Q: What does LDA give for GaB2N2As in P3m1 (5 GPa)?
A: The volume is 10 Å³/atom.

Task: estimate the SCAN result for rocksalt CrC.
Answer: calculated electronic band gap 0.0 eV

Task: estimate the RPBE result for cadmium mercury sulfide (CdHg2S3) in Imm2.
Answer: Debye temperature from elastic constants 189.4 K

Q: What does GGA-PBEsol give for intermetallic CoAl in Pm-3m (using the RhAl cell parameters) (remark: doubtful)?
A: The magnetic moment per atom is 0.0 μB/atom.

Q: What does r²SCAN give for B1 TiC (8 GPa)?
A: The density of states within about 0.2 eV of the Fermi energy is 0.127 states/eV per atom and the melting temperature is 3481 K.
Measurements on TiC (Fm-3m) at ambient pressure find a melting point of 3200 °C (approximate).

Q: What does GGA-PBE give for lanthanum scandium gallium oxide (La2ScGaO6) in P4/mmm?
A: The m_e* is 0.67 m_0.

Q: What does GGA-PBEsol give for SnSiO4 in Cmmm (+3% [010]/[100] shear strain)?
A: The m_e* is 0.27 m_0.

Task: estimate the r²SCAN result for cobalt nickel silicide (Co3NiSi4) in P21 (under biaxial strain of +1.5% in the (100) plane) (remark: doubtful: the average over energy may be far from the value at the Fermi level itself, and can even change the other way).
Answer: density of states within about 0.4 eV of the Fermi energy 0.364 states/eV per atom

Task: estimate the GGA-PBEsol result for intermetallic FeCoPt in I4mm.
Answer: density of states within about 0.2 eV of the Fermi energy 1.141 states/eV per atom, average Fermi velocity 2.939 10⁵ m/s, spin polarization near the Fermi level -57.19 % and maximum spin magnetic moment on a single atom 2.724 μ_B

Q: What does LDA give for PtPd in I41/amd?
A: The density of states within about 0.2 eV of the Fermi energy is 1.845 states/eV per atom and the average Fermi velocity is 2.938 10⁵ m/s.

Q: What does GGA-PBEsol give for Hf2ZrMoN4 in P3m1 (+0.8% uniaxial strain along [11-20])?
A: The density of states within about 0.2 eV of the Fermi energy is 0.391 states/eV per atom, the energy difference ΔE with respect to the unstrained lattice is 0.638 meV per atom and the uniaxial normal stress (compression negative) is 2.720 GPa.

Task: estimate the GGA-PBE result for CdGeN2 in P3m1.
Answer: bulk modulus K 112 GPa

Q: What does GW (G₀W₀@PBEsol) give for LiSbS2 in R-3m (+2% uniaxial strain along [11-20])?
A: The calculated minimum direct energy gap is 1.402 eV.

Task: estimate the GGA-PBEsol result for lithium niobium oxide (LiNbO3) in P4mm.
Answer: shear modulus (VRH average) 62.24 GPa, Young's modulus (Voigt–Reuss–Hill average) 159.4 GPa, C11 291.1 GPa, C12 46.12 GPa and C13 74.88 GPa
As measured, LiNbO3 (R3c) has a shear modulus of 68 GPa and a Young's modulus of 170 GPa.

Q: What does PBE+D3(BJ) give for Cd4S2SeTe in Pm?
A: The calculated electronic band gap is 0.3 eV.

Task: estimate the GGA-PBEsol result for hcp Tm in P63/mmc ([11-20] axis strained uniaxially by -1%).
Answer: volume 31 Å³/atom
In the lab, unstrained Tm (P63/mmc) shows a volume of 30.10 Å³/atom (diffraction).

Task: estimate the GGA-PBE result for barium zirconium hafnium oxide (Ba2ZrHfO6) in P4/mmm (initial space group P4mm).
Answer: volume 15 Å³/atom

Task: estimate the GGA-PBEsol result for In8P3As5 in R3m.
Answer: volume 27 Å³/atom

Q: What does GGA-PBE give for CeOCl in Cmme?
A: The volume is 19 Å³/atom.
When CeOCl (P4/nmm) is measured, the volume is 19.08 Å³/atom (diffraction).

Q: What does r²SCAN give for titanium oxide (TiO2) in P6222?
A: The calculated minimum direct energy gap is 3.960 eV.
Experimentally, TiO2 (anatase, I41/amd) has a smallest direct gap of 3.98 eV (experiment quoted from earlier work).

Q: What does GGA-PBEsol give for a sheet of Nb2Se3S (+2.25% biaxial strain in its plane)?
A: The mean nearest-neighbor separation is 2.530 Å, the z_max − z_min of the atomic positions is 3.350 Å, the d_min(Se–first shell) is 2.598 Å and the d_max from Se to its first coordination shell is 2.626 Å.

Q: What does GGA-PBE give for intermetallic Ba3SrBi2 in Immm (under biaxial strain of -0.75% in the (010) plane)?
A: The d_max from Ba to its first coordination shell is 4.649 Å and the out-of-plane strain normal to (010) is 0.488 %.

Task: estimate the GGA-PBE result for titanium tantalum oxide (TiTaO4) in P-4m2.
Answer: magnetic moment per atom 0.2 μB/atom

Q: What does r²SCAN give for osmium carbide (OsC2) in Pmmn?
A: The mass density is 10.54 g/cm3, the mean nearest-neighbor separation is 1.606 Å, the unit-cell parameter a is 2.781 Å, the b is 4.145 Å and the mean C-site bond distance (CN = 3) is 1.827 Å.